First-principles data

At the PET-OMat-S+D3(BJ) (machine-learned potential) level, CsN<sub>2</sub>V [Fd-3m] (+0.5% uniaxial deformation along [110]) shows an atomic volume of 18 Å³ per atom.
At the r2SCAN level, Cr<sub>2</sub>Mo<sub>3</sub> [P4/mmm] (-1.2% uniaxial deformation along [001]) shows an atomic volume of 14 Å³ per atom.
According to rev-vdW-DF2, Sn2ZrS4Te2 [P-3m1] (at 8 GPa) has an atomic volume of 22 Å³ per atom.
According to PBEsol, O<sub>4</sub>WZn [P1] has an atomic volume of 12 Å³ per atom. When O4WZn (P2/c) is measured, the volume is 11.03 Å³/atom (diffraction).
At the r2SCAN level, ZrMoSi [Pnma] (-1% biaxial strain in the (100) plane) shows an atomic volume of 17 Å³ per atom.
At the rVV10 level, S<sub>6</sub>SnTaTi [R3] (+0.8% isotropic strain within the (0001) plane) shows an atomic volume of 22 Å³ per atom.
According to r²SCAN+rVV10, Ga<sub>3</sub>Ge<sub>2</sub>NiSc<sub>3</sub> [P-62m] has an atomic volume of 17 Å³ per atom.
At the PBEsol level, Al<sub>8</sub>NbTi<sub>3</sub> [Cm] (-1% uniaxial deformation along [010]) shows an atomic volume of 16 Å³ per atom.
According to OFR2, MnP-type NiSi has an atomic volume of 12 Å³ per atom. In experiments on it, the volume is 12.09 Å³/atom (diffraction).
According to r2SCAN, Ba2AgGa2O6 [C2/m] has an atomic volume of 18 Å³ per atom.
According to PET-MAD-S 1.6 (machine-learned potential), Nb3SnC [Cmcm] has an atomic volume of 16 Å³ per atom.
At the PBEsol level, Te<sub>8</sub>W<sub>5</sub> [C2/m] (-1.5% uniaxial deformation along [001]) shows an atomic volume of 23 Å³ per atom.
According to CHGNet 0.3.0 (machine-learned potential), C<sub>4</sub>Nb<sub>6</sub>TaW [P3m1] (-1% isotropic strain within the (0001) plane) has an atomic volume of 14 Å³ per atom.
At the SevenNet-l3i5 (machine-learned potential) level, Al<sub>8</sub>Fe<sub>9</sub>In<sub>4</sub> [P1] (+0.75% isotropic strain within the (100) plane) shows an atomic volume of 15 Å³ per atom.
At the r2SCAN level, Cu<sub>6</sub>O<sub>8</sub>Si [F-43m] shows an atomic volume of 14 Å³ per atom.
At the r²SCAN+D3(BJ) level, C<sub>6</sub>H<sub>3</sub>Cl<sub>3</sub> [C2/c] shows an atomic volume of 14 Å³ per atom.
According to LDA, TlSe-type In<sub>0.5</sub>Ga<sub>0.5</sub>Se (P = 1 GPa) has an atomic volume of 23 Å³ per atom.
According to r2SCAN, As<sub>2</sub>In<sub>3</sub>P [I-4m2] has an atomic volume of 28 Å³ per atom.
According to r²SCAN+rVV10, Mo<sub>2</sub>Te<sub>8</sub>TiW [Imm2] has an atomic volume of 26 Å³ per atom.
At the vdW-DF-cx level, O<sub>3</sub>PbZn<sub>2</sub> [Immm] shows an atomic volume of 13 Å³ per atom.
At the PBEsol level, Al<sub>4</sub>CoCu<sub>3</sub>Ta<sub>4</sub> [Amm2] (P = 10 GPa) shows an atomic volume of 13 Å³ per atom.
According to r2SCAN, Pb2SiO4 [Pnma] (at 7.5 GPa) has an atomic volume of 14 Å³ per atom. As measured, Pb2SiO4 (C2) at ambient pressure has a volume of 16.01 Å³/atom (diffraction).
According to MACE-MPA-0 (machine-learned potential), CdCu<sub>2</sub>S<sub>4</sub>Sn [Fmm2] has an atomic volume of 22 Å³ per atom.
According to PET-OMat-S+D3(BJ) (machine-learned potential), BaHgKSb [P-43m] has an atomic volume of 35 Å³ per atom.